{"compound": "MnDyB₄", "space_group": "Pbam, no. 55", "method": "DFT-PBE", "average volume per atom [Å³/atom]": 9.6}
{"compound": "SnCdO₃", "space_group": "C2/m, no. 12", "method": "HSE06@PBE", "calculated minimum direct band gap [eV]": 1.844, "lab value": "SnCdO3 (Pnma): optical gap 3.0 eV (at an unstated temperature)"}
{"compound": "ZnCdSeTe", "space_group": "R3m, no. 160", "system": "+1.5% [11̄00] uniaxial strain", "method": "DFT (LDA)", "average volume per atom [Å³/atom]": 27.6}
{"compound": "CrRuCN", "space_group": "P6̄m2, no. 187", "method": "PW91", "DOS near EF (about ±0.2 eV) [states/eV per atom]": 0.621}
{"compound": "TiSiO₄", "space_group": "F4̄3m, no. 216", "system": "at a pressure of 4 GPa", "method": "DFT-PBEsol", "remark": "doubtful", "harmonic mean of the directional hole effective masses [m0]": 1.611}
{"compound": "NiTiSi₄", "space_group": "R3̄m, no. 166", "method": "LAK", "remark": "doubtful: it includes the strain energy of another functional's geometry", "ΔEf [eV/atom]": -0.20}
{"compound": "GaTeCl", "system": "nanosheet", "method": "DFT-PBEsol", "ionization potential [eV]": 6.53}
{"compound": "Ru₃VZr₂Si₃", "space_group": "Amm2, no. 38", "system": "+1% biaxial strain parallel to (001)", "method": "DFT-PBEsol", "average volume per atom [Å³/atom]": 15.0}